First-principles data

* In6Au2AgNi3 [No. 148], +3% biaxial strain in the (0001) plane: r2SCAN+SOC mean atomic volume 20.4 Å³/atom
* L12 GaPt3: SCAN mean atomic volume 14.4 Å³/atom; vs expt.: GaPt3 (P4/mbm): volume 14.76 Å³/atom (diffraction)
* InZr2C [No. 160]: PBEsol mean atomic volume 17.9 Å³/atom
* Ge3Si7 [No. 160], +1.5% biaxial strain in the (0001) plane: LDA mean atomic volume 21.2 Å³/atom
* Al2GaCuIr2Ti3 [No. 38]: r2SCAN+D3(BJ)-ATM mean atomic volume 14.7 Å³/atom
* Pb5GeSe6 [No. 12]: MACE-MPA-0 (machine-learned potential) mean atomic volume 29.0 Å³/atom
* Hg3S2Se [No. 186]: BEEF-vdW mean atomic volume 29.2 Å³/atom
* Rb3KCl4F4 [No. 38]: r2SCAN+rVV10 mean atomic volume 23.3 Å³/atom
* Li2ThGeS4 [P2/m]: PET-MAD-S 1.6 (machine-learned potential) mean atomic volume 20.7 Å³/atom
* Al3Ag [No. 63]: LDA mean atomic volume 15.9 Å³/atom
* Nb2Ta2AsN3 [No. 25], +0.8% biaxial strain in the (001) plane: r²SCAN mean atomic volume 12.5 Å³/atom
* La2Au4ZnGaIn2 [C222]: MACE-MPA-0 (machine-learned potential) mean atomic volume 23.0 Å³/atom
* LiFeSeS [I212121]: r²SCAN (remark: not the ground state; doubtful) mean atomic volume 19.3 Å³/atom
* AuCaB [No. 187]: PET-OMat-S (machine-learned potential) mean atomic volume 18.3 Å³/atom
* AlAgSiS4 [No. 82], -0.5% biaxial strain in the (001) plane: PBEsol mean atomic volume 21.3 Å³/atom
* fluorite-type SrCl2 [Fm-3m]: r2SCAN+D3(BJ) mean atomic volume 28.0 Å³/atom; vs expt.: volume 28.23 Å³/atom (diffraction)
* Ga2AlInO6 [No. 8]: r²SCAN mean atomic volume 11.0 Å³/atom
* Co3Ga [I4/mmm]: HSEsol (remark: doubtful: the cell isn't fully relaxed) mean atomic volume 11.5 Å³/atom
* KCsAsF6 [No. 156]: SevenNet-0 (machine-learned potential) mean atomic volume 19.2 Å³/atom
* FeB2 [No. 166]: MACE-MPA-0 (machine-learned potential) mean atomic volume 7.4 Å³/atom; vs expt.: FeB2 (P6/mmm): volume 8.12 Å³/atom (diffraction)
* K2Rb3CsAs2 [No. 156], at 2 GPa: HSE06 mean atomic volume 37.4 Å³/atom
* MoTa3 [No. 71]: PBEsol mean atomic volume 17.0 Å³/atom
* Bi2SrO4 [No. 12], -1.5% biaxial strain in the (100) plane: r2SCAN+D3(BJ) mean atomic volume 17.6 Å³/atom
* La2AuSi [Amm2]: SevenNet-0 (machine-learned potential) mean atomic volume 27.7 Å³/atom